## Sr2CuWO6 [I4/m]
r²SCAN results
V/N: 12.4 Å3/atom
experiment: volume 12.40 Å³/atom (diffraction)

## Ta2VFe3 [P6_3/mmc]
r²SCAN results
V/N: 13.7 Å3/atom

## KNaCoO3 [Cmcm]
r2SCAN+U results
V/N: 13.7 Å3/atom

## ScZrS2 [P6_3/mmc], ISPIN = 1
r²SCAN results
V/N: 17.9 Å3/atom